Computed values

tetragonal GaNb2Sb3 in P-4m2 was studied in DFT (PBEsol), where its cell volume per atom equals 19.9 Å3/atom.
Within r2SCAN meta-GGA, orthorhombic Nb2Pd3Se8 in Pbam is found to have a cell volume per atom of 23.4 Å3/atom.
Within r2SCAN+rVV10, Sr3TiBi5 in P63/mcm is found to have a cell volume per atom of 31.0 Å3/atom.
rhombohedral CN2Sn in R-3m was studied in r2SCAN meta-GGA, where its cell volume per atom equals 16.2 Å3/atom.
In experiments on BaCl2 (Fm-3m), the volume is 32.95 Å³/atom (diffraction). cubic barium dichloride in Fm-3m was studied in r2SCAN meta-GGA, where its cell volume per atom equals 32.9 Å3/atom.
Within r2SCAN meta-GGA, trigonal B3ClHf2 in P-3m1 is found to have a cell volume per atom of 12.7 Å3/atom.
Within r2SCAN meta-GGA, monoclinic AuCsH2O2 in C2 is found to have a cell volume per atom of 17.7 Å3/atom.
orthorhombic CoScZr in Fmmm was studied in r2SCAN meta-GGA, where its cell volume per atom equals 18.8 Å3/atom.
tetragonal Al2BCaRu2 in P4/mmm was studied in r2SCAN meta-GGA, where its cell volume per atom equals 16.2 Å3/atom.
VMo2P3 in P-62m was studied in r2SCAN meta-GGA, where its cell volume per atom equals 14.0 Å3/atom.
Within r2SCAN+rVV10, orthorhombic Ag3ClGeS3 in Cmc21 is found to have a cell volume per atom of 22.1 Å3/atom.
trigonal AuH2P in P3121 was studied in r2SCAN+rVV10, where its cell volume per atom equals 15.1 Å3/atom.
When AgLa (Pm-3m) is measured, the volume is 26.58 Å³/atom (diffraction). CsCl-type AgLa was studied in r2SCAN meta-GGA, where its cell volume per atom equals 27.8 Å3/atom.
hexagonal MgPdSn in P-62m was studied in r2SCAN meta-GGA, where its cell volume per atom equals 18.9 Å3/atom.
monoclinic Ga2InSe3 in C2/m was studied in r2SCAN+rVV10, where its cell volume per atom equals 26.4 Å3/atom.
monoclinic O9Sr3W2 in C2/c was studied in r2SCAN meta-GGA, where its cell volume per atom equals 12.9 Å3/atom.
Within r2SCAN meta-GGA, tetragonal Au3H7Li2V8 in I4mm is found to have a cell volume per atom of 9.8 Å3/atom.
triclinic O11S3Sr2 in P1 was studied in r2SCAN+rVV10, where its cell volume per atom equals 14.3 Å3/atom.
trigonal InLiMg2Te3 in P3m1 was studied in r2SCAN+rVV10, where its cell volume per atom equals 31.2 Å3/atom.
Within r2SCAN meta-GGA, HfNb3GaC3 in R3m is found to have a cell volume per atom of 13.2 Å3/atom.
Within DFT (PBEsol), MgPdCd in P4/nmm is found to have a cell volume per atom of 19.0 Å3/atom.
ZnSi5P4 in I4/m was studied in r2SCAN meta-GGA, where its cell volume per atom equals 15.5 Å3/atom.
trigonal BaP2Pb2 in P-3m1 was studied in r2SCAN meta-GGA, where its cell volume per atom equals 31.6 Å3/atom.
Within DFT (PBEsol), orthorhombic MgRhSi in Pnma is found to have a cell volume per atom of 15.2 Å3/atom.